{"formula": "Cs₂Lu₂Sn₃O₁₀", "sg": "Cmcm", "xc": "r2SCAN meta-GGA", "ΔHf [eV/atom]": -2.38}
{"formula": "sodium stannate", "sg": "C2/m", "xc": "r2SCAN meta-GGA", "ΔHf [eV/atom]": -1.93, "measured": "Na2SnO3 (phase not stated): formation enthalpy = -276 kcal/mol, or -1.99 eV/atom (298 K)"}
{"formula": "(NH₄)₃Si₄H₈Cl₃", "sg": "P2", "xc": "r2SCAN+rVV10", "ΔHf [eV/atom]": -0.40}
{"formula": "Rb₄Bi₂O₅", "sg": "P2₁/m", "xc": "r2SCAN+rVV10", "ΔHf [eV/atom]": -1.51}
{"formula": "AgCdI₃", "sg": "Cc", "xc": "DFT (PBEsol)", "ΔHf [eV/atom]": -0.40}
{"formula": "K₂PaSbO₆", "sg": "Fm3̄m", "xc": "r2SCAN+rVV10", "ΔHf [eV/atom]": -2.67}
{"formula": "Cs₂RbYF₆", "sg": "Fm3̄m", "xc": "r2SCAN meta-GGA", "ΔHf [eV/atom]": -3.57}
{"formula": "LiBi₂", "sg": "P4/mmm", "xc": "r2SCAN+rVV10", "ΔHf [eV/atom]": -0.23}
{"formula": "BaSrNp₂N₆", "sg": "I222", "xc": "r2SCAN meta-GGA", "ΔHf [eV/atom]": -1.16}
{"formula": "Li₂Mg₂Se₃", "sg": "R3̄m", "xc": "HSE06+D3", "ΔHf [eV/atom]": -1.47}
{"formula": "SnSb₂", "sg": "P3̄m1", "xc": "DFT (PBEsol)", "ΔHf [eV/atom]": 0.01}
{"formula": "MgGa2SiN4", "sg": "I-42m", "xc": "HSE06 hybrid DFT", "ΔHf [eV/atom]": -0.88}
{"formula": "SnNbS2", "sg": "P-6m2", "xc": "r2SCAN meta-GGA", "ΔHf [eV/atom]": -0.98}
{"formula": "Ba₇Mg₂₆P₇", "sg": "P4/mmm", "xc": "r2SCAN meta-GGA", "ΔHf [eV/atom]": -0.36}
{"formula": "(H₃O)PbI₃", "sg": "R3c", "xc": "r2SCAN meta-GGA", "ΔHf [eV/atom]": -0.69}
{"formula": "HoTiTaO₆", "sg": "Pna2₁", "xc": "r2SCAN meta-GGA", "ΔHf [eV/atom]": -3.51}
{"formula": "Ba₂SrNbO₅(OH)", "sg": "P1", "xc": "r2SCAN meta-GGA", "ΔHf [eV/atom]": -2.86}
{"formula": "WO₂F", "sg": "P4/mmm", "case": "spin-restricted", "xc": "r2SCAN+rVV10", "ΔHf [eV/atom]": -2.35}
{"formula": "SrLaO₂Br", "sg": "Cmcm", "xc": "HSE06 hybrid DFT", "ΔHf [eV/atom]": -3.02}
{"formula": "RbHTeO₃", "sg": "P1", "xc": "PBE0", "ΔHf [eV/atom]": -1.24}
{"formula": "LuNi", "sg": "Pnma", "xc": "r2SCAN meta-GGA", "ΔHf [eV/atom]": -0.45, "measured": "formation enthalpy = -94.59 kJ/mol (powder, high-temperature direct synthesis calorimetry)"}
{"formula": "Ba2Ti3O8", "sg": "P4bm", "xc": "r2SCAN meta-GGA", "ΔHf [eV/atom]": -3.31}
{"formula": "NaLi(NO3)2", "sg": "P21/c", "xc": "r2SCAN meta-GGA", "ΔHf [eV/atom]": -1.01}
{"formula": "Zr₂CoAs₂", "sg": "P6₃/mmc", "xc": "r2SCAN meta-GGA", "ΔHf [eV/atom]": -1.02}
{"formula": "Na₆TiSi₂O₉", "sg": "Cmc2₁", "xc": "r2SCAN meta-GGA", "ΔHf [eV/atom]": -2.58}
{"formula": "MgTa₂C₃", "sg": "Immm", "xc": "r2SCAN meta-GGA", "ΔHf [eV/atom]": -0.35}
{"formula": "MgSc₃O₄", "sg": "Pm3̄m", "xc": "r2SCAN meta-GGA", "ΔHf [eV/atom]": -2.98}
{"formula": "Cu2CdO2", "sg": "C222", "xc": "HSE06 hybrid DFT", "ΔHf [eV/atom]": -0.63}
{"formula": "Na₂Au₈InAl₇", "sg": "P1", "xc": "r2SCAN meta-GGA", "ΔHf [eV/atom]": -0.37}
{"formula": "LaPaN2Se", "sg": "P3m1", "xc": "r2SCAN+rVV10", "ΔHf [eV/atom]": -2.08}
{"formula": "LiDyPb₂", "sg": "P4/mmm", "xc": "DFT (PBEsol)", "ΔHf [eV/atom]": -0.44}
{"formula": "La3Ni2Ge2P", "sg": "R-3m", "xc": "r2SCAN meta-GGA", "ΔHf [eV/atom]": -1.00}